First-principles data

Formula, Space group, Case, measured, Functional, Result
MgPd₂Sn, Fm3̄m, -, -, r2SCAN, resistivity ρ at 300 K 10 μΩ-cm
zinc molybdate (ZnMoO₄), P2/c, -, -, r2SCAN, calculated Kane parameter Ep for the transition across the lowest direct bandgap 0.47 eV
Sr₄Bi₂O, I4/mmm, -, -, r2SCAN+rVV10, mass density 5.97 g cm⁻³; E_hull (compound itself excluded from the hull) -72 meV atom⁻¹; cohesive energy Ec 3.98 eV/atom
KTlCl₂, I4/mmm, -, -, DD-r2SCANH with spin-orbit coupling, calculated band gap 4.7 eV
KCrSe₃, Cmcm, -, -, r2SCAN+rVV10, average volume per atom 24 Å³/atom
Y3B2, P-6m2, -, -, r2SCAN, enthalpy of formation -0.3 eV/atom
Mg₂PCl, Pmc2₁, -, -, r2SCAN, G 14 GPa; Young modulus 36 GPa
NaTiF5, Immm, -, -, PBEsol, enthalpy of formation -3.3 eV/atom
Cs2BiGaBr6, Fm-3m, -, -, r2SCAN+rVV10, enthalpy of formation -1.3 eV/atom
CaSn, Cmcm, -, -, "phonons alone in r2SCAN, at 300 K", r2SCAN electron mean free path at 300 K 9.6 nm
Rb₂NaSbF₆, Fm3̄m, -, -, HSE06, calculated band gap 5.4 eV
gallium monofluoride (GaF), P4/nmm, -, -, r2SCAN, average volume per atom 16 Å³/atom
A15 Zr₃Sn, -, -, -, "r2SCAN, from the Fermi surface", direction-averaged plasma frequency 3.61 eV
RbKCl2F2, I4mm, -, -, r2SCAN+rVV10, calculated band gap 3.2 eV
YC₄, Cmcm, -, -, PBEsol, electron-phonon-coupling-weighted log-average phonon energy 40.2 meV; clean-limit London penetration depth 60 nm; clean-limit coherence length 2498 nm; product λ⟨ω²⟩ of EPC constant and mean square phonon frequency 1826 meV²
Nb₂BAs, P6₃/mmc, -, -, r2SCAN, net spin moment 0.0 Bohr magnetons per atom
LiSrBr₃, Cmcm, -, -, "r2SCAN, of the electrons alone", refractive index (RI) 1.821; birefringence magnitude 0.019
Rb₂TeSe₂, Cmc2₁, temperature: 300, -, "Boltzmann equation in PET-MAD, on a structure that the potential relaxed and DFT didn't", "directionally averaged lattice contribution to the thermal conductivity at 300 K (MLFF + BTE) 0.54 W/mK; κph at 300 K along the most thermally conductive direction, from the BTE using a machine learning potential (MLP) 0.64 W/mK; smallest principal value of the MLIP-based BTE lattice thermal conductivity tensor at 300 K 0.42 W/mK; κph anisotropy ratio (max/min, 300 K, MLFF + BTE) 1.54; direction-averaged LTC in the isotopically pure limit at 300 K (MLP-based phonon BTE) 0.55 W/mK; average phonon broadening relative to mode frequency at 300 K from the BTE with a machine-learning force field 4.3 %"
Ba₅Ta₄O₁₅, P3̄m1, -, -, r2SCAN, net spin moment 0.0 Bohr magnetons per atom
Sr-hardystonite (strontium zinc silicate), -, -, -, "r2SCAN, quasi-harmonic to first order", "average linear CTE at 300 K (r2SCAN) 8.9 ×10⁻⁶ K⁻¹; mean linear CTE (300–1000 K, r2SCAN) 10.1 ×10⁻⁶ K⁻¹; r2SCAN-calculated mean Grüneisen constant at 300 K 1.19; isochoric temperature derivative of pressure at 300 K from r2SCAN 2.53 MPa/K"
double perovskite La₂MgZrO₆, -, -, -, r2SCAN, enthalpy of formation -3.6 eV/atom
Ge2HBr·2H2O, Cm, -, -, r2SCAN+rVV10, enthalpy of formation -0.7 eV/atom
B2 TmMg, Pm-3m, -, -, r2SCAN, mass density 6.11 g cm⁻³; DOS at EF 1.12 per eV per atom
Ba₂La₂MgW₂O₁₂, R3̄, -, -, HSE06, calculated band gap 4.9 eV
platinum dioxide (PtO₂), Pnma, -, "PtO2 (P-3m1): band gap = 1.3 eV (film, optical)", HSE06, calculated band gap 2.5 eV
Rb3NbS4, Pnma, -, -, HSE06, calculated Eg^dir 3.42 eV
Rh₂CoSn, I4/mmm, -, -, "phonons alone in PBEsol, with the spins held in order, at 300 K", phonon-limited electrical resistivity at 300 K 9.98 μΩ-cm; electron mean free path due to electron-phonon scattering at 300 K 15.0 nm
LuRh₂In, Fm3̄m, -, -, r2SCAN, average volume per atom 17 Å³/atom
InTiSbO₆, P4₂nm, -, -, HSE06, calculated Eg^dir 3.75 eV; mass density 6.10 g cm⁻³; E_hull (compound itself excluded from the hull) 33 meV atom⁻¹
SrPdAs, P6₃/mmc, -, -, r2SCAN, "electrical resistivity due to phonon scattering at 300 K in the direction of highest conductivity, calculated with r²SCAN 21.25 μΩ-cm"
NaLi₃Au₂In₂, P4̄m2, -, -, PBEsol, enthalpy of formation -0.4 eV/atom
KYO₂, R3̄m, temperature: 300, -, r2SCAN, "r2SCAN Boltzmann-transport lattice thermal conductivity κl along the best-conducting direction at 300 K 10.94 W/mK; isotropic average of the lattice thermal conductivity tensor at 300 K without isotopic disorder (phonon Boltzmann equation, r2SCAN meta-GGA) 8.90 W/mK; r2SCAN BTE 4ph share of heat-carrying phonon scattering at T = 300 K 9 %; mean free path above which phonons carry half of the heat at 300 K (Boltzmann transport, r²SCAN) 18.8 nm"